Computed values

Crystal	Symmetry	System	Method	Remark	Result	experimental value
ordered PbHf0.5Ti0.5O3	Pmm2, orthorhombic	(001)-plane biaxial strain: +0.8%	r2SCANh	doubtful: the k-points may have missed a band edge, or a crossing of bands	calculated smallest valence-to-conduction band gap at the same k-point 3.514 eV	-
CuInKS3	Imm2, orthorhombic	-	PET-MAD-S 1.6 (machine-learned potential)	-	E_f -0.55 eV atom⁻¹	-
BiS4SbSn	R3m, rhombohedral	-	rev-vdW-DF2	-	cell volume per atom 25.2 Å3/atom	-
BaFeO3	Pm-3m	spins ferromagnetic	PBEsol	-	cell volume per atom 11.7 Å3/atom	BaFeO3 (R3m): volume 13.08 Å³/atom (293 K, diffraction)
HfRu2W	Pmmm, orthorhombic	-	PBEsol	-	lattice parameter along the a axis 3.014 Å; unit-cell parameter b 3.360 Å; c lattice constant 6.143 Å; mass per unit volume 15.07 g/cm³; mean distance to the closest neighbouring atom 2.715 Å	-
rhombohedral Bi	R-3m	-	PBEsol	doubtful	density of states within about 0.4 eV of the Fermi energy 0.171 states/eV per atom	-
CoMnNi	P3m1, trigonal	-	r²SCAN	doubtful	net magnetic moment μ 1.80 μB/atom	-
BaLi2O7Ta2	I4/mmm, tetragonal	under uniaxial strain of -0.75% in the [110] direction	SCAN	-	harmonic average of the effective mass of holes over crystal directions 1.446 m_e	-
C	R-3m, rhombohedral	initialized in form 1 of R-3m	rev-vdW-DF2	-	cell volume per atom 8.9 Å3/atom	C (Fd-3m): volume 5.67 Å³/atom (323 K, diffraction)
Ruddlesden-Popper O4Sr2Ti	-	(100)-plane biaxial strain: +0.75%	r²SCAN	-	energy relative to the unstrained structure 1.389 meV atom⁻¹; average in-plane stress (σxx + σyy)/2 (tensile > 0) 2.144 GPa	-
AlLuO8Ta2	P2, monoclinic	-	revPBE	-	calculated smallest valence-to-conduction band gap at the same k-point 3.807 eV	-
Br2Cl2Nb	Cm, monoclinic	pressure: 3 GPa	PET-OMat-S+D3(BJ) (machine-learned potential)	-	cell volume per atom 23.8 Å3/atom	-
rutile MgF2	P42/mnm	-1% biaxial strain in the (001) plane	r²SCAN	-	calculated smallest valence-to-conduction band gap at the same k-point 7.866 eV	unstrained MgF2 (P42/mnm): band gap 12.0 eV
ordered HgSe0.25Te0.75	R-3m, rhombohedral	-	PET-OMAD-S (machine-learned potential)	without LO-TO splitting	maximum zone-center phonon frequency (no LO-TO splitting) 118 cm⁻¹	-
Ge2STe	Pm	+4.5% shear strain between [001] and [010]	CHGNet 0.3.0 (machine-learned potential)	-	lowest q = 0 optical phonon frequency ν_opt (minus sign if imaginary) 36.17 cm⁻¹	-
GeSb7Zr4	Pm, monoclinic	(001)-plane biaxial strain: +1.6%	r²SCAN	-	longest Ge bond length in the first coordination shell 3.114 Å; strain perpendicular to the (001) plane -0.866 %	-